Task: estimate the DFT (LDA) result for Ag2MnSiSSe3 (Cm).
Answer: maximum local spin moment 4.430 μ_B

Q: What does DFT-HSE06 give for MnZn2WO6 (#1) (all spins aligned parallel)?
A: The maximum local spin moment is 4.510 μ_B.

Task: estimate the DFT-HSE06 result for Ca2CuWO6 (C2/m).
Answer: maximum local spin moment 0.757 μ_B

Task: estimate the DFT-HSE06 result for Cr4Cu2CN (#25) (under uniaxial strain of +1.5% in the [001] direction) (remark: doubtful: the run may have ended in a false, metastable or unconverged electronic or spin state).
Answer: maximum local spin moment 0.065 μ_B

Task: estimate the HSE06+D3 result for C4H12Br4FeN (#216).
Answer: maximum local spin moment 3.948 μ_B

Q: What does PBEsol+SOC give for thortveitite-type Co2P2O7?
A: The maximum local spin moment is 2.631 μ_B and the maximum absolute m_orb over all atomic sites is 0.291 μ_B.

Q: What does DFT-r2SCAN give for MgV2O5 (#63) (under uniaxial strain of -2.4% in the [001] direction)?
A: The maximum local spin moment is 1.023 μ_B, the elastic strain energy is 2.801 meV/atom and the uniaxial stress (+ tensile, − compressive) is -2.794 GPa.

Q: What does DFT-HSE06 give for Sr2Cu2CoO2S2 (#139)?
A: The maximum local spin moment is 2.427 μ_B.
Experimentally, it has an ordered moment of 3.81 μB (for Co, powder neutron diffraction).

Q: What does DFT-HSE06 give for FePSe (#71)?
A: The maximum local spin moment is 2.927 μ_B.

Q: What does TASK give for CeZrSbO6 (#149)?
A: The maximum local spin moment is 0.984 μ_B.

Q: What does MGGAC give for RbCrSnSe4 (#1) (P1 ordered phase, 67% dissimilar pairs)?
A: The maximum local spin moment is 3.121 μ_B.

Q: What does HSE06+D3(BJ) give for HfZrV2Se8 (P2/m) (at 3 GPa)?
A: The maximum local spin moment is 1.400 μ_B.

Q: What does MVS give for orthorhombic perovskite FeTiO3 (remark: not the ground state)?
A: The maximum local spin moment is 3.772 μ_B.
When FeTiO3 (R-3) is measured, the ordered moment is 4 μB (for Fe, approximate, neutron diffraction).

Q: What does DFT-PBEsol give for GdSbSO2 (#8)?
A: The maximum local spin moment is 6.772 μ_B.

Task: estimate the r2SCAN+SOC result for RuPtAgAl (#216).
Answer: maximum local spin moment 0.816 μ_B and maximum absolute m_orb over all atomic sites 0.098 μ_B

Q: What does DD-r2SCANH give for Li5CoSeO2 (P4/mmm)?
A: The maximum local spin moment is 1.956 μ_B.